First-principles data

* Cu3CoTa4Nb4Ti4 (space group No. 215): r²SCAN ρ_calc 9.957 g/cm³, mean distance to the closest neighbouring atom 2.733 Å, unit cell dimension a 6.351 Å, average Ta-site bond length (8 nearest neighbors) 2.750 Å
* CaSrGeO4 (space group No. 63): MACE-MPA-0 (machine-learned potential) bulk modulus B 130 GPa
* Fe2As2O7 (space group P21/c): DFT-LDA magnetic moment 0.73 Bohr magnetons per atom
* AlCsAsH (space group No. 156), +1.6% isotropic strain within the (0001) plane: DD-r²SCANH calculated band gap 2.95 eV
* ZrNbSi2Bi2 (space group No. 99), -1.2% [001] uniaxial strain: vdW-DF-cx (remark: doubtful) DOS within ~0.2 eV of E_F 0.320 states/eV per atom
* Cu3Pt (space group No. 25), -3% [010] uniaxial strain: GGA-PBEsol unit cell dimension a 2.802 Å, b lattice parameter 4.086 Å, c-axis length 4.330 Å, ρ_calc 12.92 g/cm³, mean distance to the closest neighbouring atom 2.536 Å, d_min(Cu–first shell) 2.532 Å
* Pb2HFBr2 (space group P-4m2): GGA-PBEsol (remark: doubtful: it relaxed to a cell whose proportions differ from the given one's by over 8%) lowest optical phonon frequency at Γ (imaginary shown as negative) -44.15 cm^-1, mean electronic dielectric constant ε_∞ 7.084, long-wavelength refractive index n_∞ averaged over polarisation directions 2.662
* TiNb4C4 (space group I4/m), +2% uniaxial strain along [110]: PET-MAD-S 1.6 (machine-learned potential) average volume per atom 12.4 Å^3/atom
* InGeTe2 (space group No. 123): mBEEF average volume per atom 27.6 Å^3/atom
* Ta2Co3NiSi4 (space group P-4m2): PET-OMat-S (machine-learned potential) bulk modulus B 201 GPa
* ordered W0.25Mo0.75Se2 (space group No. 187), -1% isotropic strain within the (0001) plane: HSE06+D3 out-of-plane strain normal to (0001) 0.328 %
* Al2InVSr2S8 (space group No. 111): PET-OMat-S (machine-learned potential) average volume per atom 25.4 Å^3/atom
* BiAu4Ca2Ba2Sb3 (space group No. 8): HSE calculated band gap 0.00 eV
* Zr3Sr2O8 (space group No. 12), pressure: 12 GPa: RS-DDH calculated band gap 6.50 eV
* Cd2MgSSe2 (space group P-3m1): SCAN+rVV10 average volume per atom 21.0 Å^3/atom
* Pb2GeSe4 (space group No. 11), keeping the Ba2GeSe4 lattice: HSE calculated direct band gap 1.617 eV [measured: unstrained Pb2GeSe4 (I-43d): band gap 1.42 eV (optical)]